{"formula": "hexagonal ScNb3O6", "sg": "P-62m", "xc": "r2SCANh", "remark": "without LO-TO splitting", "ω_max(Γ) [1/cm]": 677}
{"formula": "cubic Ga4GeS4", "sg": "Pa-3", "xc": "HSEsol", "remark": "without LO-TO splitting", "ω_max(Γ) [1/cm]": 383}
{"formula": "monoclinic BiVO3", "sg": "P21/c", "xc": "r2SCAN+U", "remark": "without LO-TO splitting", "ω_max(Γ) [1/cm]": 631}
{"formula": "rhombohedral BaC6Te", "sg": "R3c", "xc": "DFT-r2SCAN", "remark": "without LO-TO splitting", "ω_max(Γ) [1/cm]": 1989}
{"formula": "triclinic MnSi3P5", "sg": "P1", "xc": "DFT-r2SCAN", "remark": "without LO-TO splitting", "ω_max(Γ) [1/cm]": 522}
{"formula": "olivine Mg2SiO4", "xc": "DFT-r2SCAN", "remark": "without LO-TO splitting", "ω_max(Γ) [1/cm]": 987, "measured": "highest zone-centre phonon 975 cm⁻¹ (293 K, polarized Raman spectroscopy)"}
{"formula": "Li3La5Ti6Nb2O26", "sg": "P2", "xc": "DFT-r2SCAN", "remark": "without LO-TO splitting", "ω_max(Γ) [1/cm]": 902}
{"formula": "AsP4", "sg": "Cmc21", "xc": "HSEsol", "remark": "without LO-TO splitting", "ω_max(Γ) [1/cm]": 499}
{"formula": "tetragonal TiWO5", "sg": "P4/nmm", "xc": "DFT-HSE06", "remark": "without LO-TO splitting", "ω_max(Γ) [1/cm]": 1042}
{"formula": "rhombohedral Mg5Sn3(CN2)2N6", "sg": "R-3m", "xc": "DFT-r2SCAN", "remark": "without LO-TO splitting", "ω_max(Γ) [1/cm]": 2304}
{"formula": "triclinic Rb3K3BaHfNb6O21", "sg": "P1", "xc": "DFT-r2SCAN", "remark": "without LO-TO splitting", "ω_max(Γ) [1/cm]": 853}
{"formula": "rhombohedral CaZn2Ti2Nb2O12", "sg": "R-3", "xc": "DFT-HSE06", "remark": "without LO-TO splitting", "ω_max(Γ) [1/cm]": 771}
{"formula": "tetragonal Cd2SnGeP4", "sg": "I-4", "xc": "r2SCANh", "remark": "without LO-TO splitting", "ω_max(Γ) [1/cm]": 375}
{"formula": "monoclinic Ca7(CN2)3F8", "sg": "C2/m", "xc": "r2SCANh", "remark": "without LO-TO splitting", "ω_max(Γ) [1/cm]": 2104}
{"formula": "MgZnP4", "sg": "P41", "xc": "HSEsol", "remark": "without LO-TO splitting", "ω_max(Γ) [1/cm]": 494}
{"formula": "orthorhombic MgTe2", "sg": "Pnnm", "xc": "HSEsol", "remark": "without LO-TO splitting", "ω_max(Γ) [1/cm]": 236}
{"formula": "triclinic Gd5Ti2TaO14", "sg": "P1", "xc": "DFT-r2SCAN", "remark": "without LO-TO splitting", "ω_max(Γ) [1/cm]": 824}
{"formula": "ilmenite LiNbO3", "xc": "DFT-HSE06", "remark": "without LO-TO splitting", "ω_max(Γ) [1/cm]": 810, "measured": "highest zone-centre phonon 738 cm⁻¹ (powder, Raman scattering)"}
{"formula": "SrCN2", "sg": "Pnnm", "xc": "HSEsol", "remark": "without LO-TO splitting", "ω_max(Γ) [1/cm]": 2074}
{"formula": "orthorhombic KHI2", "sg": "Immm", "xc": "r2SCANh", "remark": "without LO-TO splitting", "ω_max(Γ) [1/cm]": 596}
{"formula": "trigonal La4Ti3O12", "sg": "P31c", "xc": "r2SCANh", "remark": "without LO-TO splitting", "ω_max(Γ) [1/cm]": 777}
{"formula": "monoclinic CaVO3", "sg": "P21/c", "xc": "r2SCAN+U", "remark": "without LO-TO splitting", "ω_max(Γ) [1/cm]": 743}
{"formula": "monoclinic NdSe2", "sg": "P21/c", "xc": "r2SCAN+rVV10", "remark": "without LO-TO splitting", "ω_max(Γ) [1/cm]": 209}
{"formula": "Ag2Cr3Hf4Si3O24", "sg": "R32", "xc": "DFT-r2SCAN", "remark": "without LO-TO splitting", "ω_max(Γ) [1/cm]": 1087}